DFT results

- Sc4AsSb3 (space group Cmmm, orthorhombic): DFT (r2SCAN) energy of formation -1.23 eV per atom
- Co3Ag3O4 (space group R-3m): DFT-PBEsol (remark: not the ground state; doubtful; without LO-TO splitting) top optical phonon 575 cm⁻¹
- Cu3ZnGa2 (space group P4/mmm, tetragonal): DFT (LDA) (remark: doubtful: it includes the strain energy of another functional's geometry) energy of formation -0.05 eV per atom
- MgCd2HgTe4 (space group Pm, monoclinic): PBE0 (remark: without LO-TO splitting) top optical phonon 249 cm⁻¹
- A15 V3Ga (space group Pm-3n, cubic), biaxial ε_∥ = -3%, (001) plane: hybrid DFT (HSE06) volume 13.2 Å³ per atom
- Zn3N2 (space group P-3m1, trigonal): optB88-vdW density of states within about 0.2 eV of the Fermi level 0.039 states/eV per atom
- Zr3Ta2Al (space group Cmmm): DFT (LDA) (remark: doubtful: it includes the strain energy of another functional's geometry) energy of mixing from Ta5Al and Zr5Al in the Cmmm structure 96.67 meV/atom
- AlGaTe3 (space group Cc, monoclinic), (100) plane strained biaxially by +2%, remaining dimensions unchanged: DFT-PBEsol lowest optical phonon at the zone centre (negative if imaginary) 28.73 cm⁻¹
- SnS2 (space group Pna21, orthorhombic): DFT (r2SCAN) mean electronic relative permittivity 5.166, long-wavelength refractive index (mean over directions) 2.273 [experimental value: SnS2 (CdI2 type, P-3m1): refractive index = 2.72 (single crystal, at 2100 nm, in the basal plane, 300 K, reflectivity); SnS2 (P-3m1): electronic permittivity = 5.7 (along c)]
- CaHfN2 (space group I-42d): DFT (r2SCAN) static permittivity 11.0
- ZrVCu (space group Imma, orthorhombic): DFT (r2SCAN) volume 15.8 Å³ per atom
- CsLaIn2I6 (space group R3, rhombohedral): DFT (r2SCAN) hole mass (harmonic mean over directions) 0.677 m_e
- Cd2Zn3S3Te2 (space group R3m, rhombohedral): hybrid DFT (HSE06) computed smallest direct gap 0.622 eV, hole mass (harmonic mean over directions) 0.336 m_e
- CdIn5 (space group P4/mmm, tetragonal): DFT-PBEsol (remark: without LO-TO splitting) top optical phonon 116 cm⁻¹
- SnGeSi2O8 (space group Cmm2): PET-MAD-S 1.6 (machine-learned potential) lowest optical phonon at the zone centre (negative if imaginary) 177.5 cm⁻¹, mean lattice thermal conductivity at 300 K 19.42 W/(m K), mean lattice thermal conductivity at 300 K with a single isotope of each element 20.04 W/(m K)
- B3AlP3Sb (space group Cm, monoclinic): HLE16 computed smallest direct gap 1.082 eV
- SBr (space group Aea2), at 4 GPa: HSE06+D3 lowest optical phonon at the zone centre (negative if imaginary) 40.34 cm⁻¹
- Au4GaAl3 (space group P4/mmm): hybrid DFT (HSE06) computed band gap 0.00 eV
- Mo3S5Se (space group Cm, monoclinic): r2SCAN+rVV10 energy of formation -0.79 eV per atom
- AuSi (space group Immm, orthorhombic): r2SCAN+SOC density of states within about 0.2 eV of the Fermi level 0.217 states/eV per atom, mean Fermi velocity 7.291 10⁵ m/s
- CdV2Te4 (space group C2/m, monoclinic): HSE12 net moment 0.58 μB per atom
- AcAgOS (space group P4/nmm), on the lattice of AcAgOSe: hybrid DFT (HSE06) computed band gap 2.02 eV
- NiGeF6 (space group R-3, rhombohedral): DFT (r2SCAN) elastic Debye temperature 440.8 K
- Cs3KRb2Au3Br3 (space group Cm): DFT (r2SCAN) (remark: doubtful) hole mass (harmonic mean over directions) 4.246 m_e